| compound | space group | theory | volume [Å³ per atom] | experiment |
|---|---|---|---|---|
| monoclinic AgTe3 (silver telluride) | C2, No. 5 | r2SCAN | 34 | AgTe3 (R3m): volume = 28.44 Å³/atom (diffraction) |
| tetragonal GaZn2PN4 | I-4, No. 82 | r2SCAN | 11 | - |